Simulation summary

Task: estimate the r2SCAN result for TiNb$_4$In [Amm2].
Answer: volume 18 Å³ per atom

Q: What does r2SCAN give for Ga7Ru(BF4)8 [P1]?
A: The volume is 15 Å³ per atom.

Task: estimate the r2SCAN result for TaSbO$_4$ [Pnna].
Answer: volume 14 Å³ per atom
In experiments on it, the volume is 13.37 Å³/atom (diffraction).

Q: What does r2SCAN+rVV10 give for InAs [P4/nmm]?
A: The volume is 24 Å³ per atom.
In the lab, InAs (F-43m) shows a volume of 27.79 Å³/atom (diffraction).